DFT results

rhombohedral B2Al5P2As5 (space group R3m) by DFT (PBE) → average volume per atom 20 Å3/atom
cubic VMg7 (space group Fm-3m) by MACE-MPA-0 (machine-learned potential) (remark: not the ground state) → average volume per atom 22 Å3/atom
orthorhombic MgSiP2 (space group Pna2_1) by PET-OMAD-S (machine-learned potential) → average volume per atom 21 Å3/atom; vs measured: MgSiP2 (I-42d): volume 20.65 Å³/atom (diffraction)
orthorhombic Bi2Se3 (space group Pnma), -4.5% (010) biaxial strain by PET-OMat-S+D3(BJ) (machine-learned potential) → average volume per atom 26 Å3/atom; vs measured: unstrained Bi2Se3 (Pnma): volume 28.11 Å³/atom (diffraction)
CuPt-ordered Ga2PAs by DFT (PBEsol) → average volume per atom 22 Å3/atom
cubic Ga4CdMgO8 (space group F-43m) by DFT (PBEsol) → average volume per atom 11 Å3/atom
hexagonal AlInTi4O2 (space group P-6m2) by MACE-MPA-0 (machine-learned potential) → average volume per atom 14 Å3/atom
rhombohedral Pt2Ti2GeSi (space group R3m), -1% (11-20) biaxial strain by PET-MAD-S 1.6+D3(BJ) (machine-learned potential) → average volume per atom 17 Å3/atom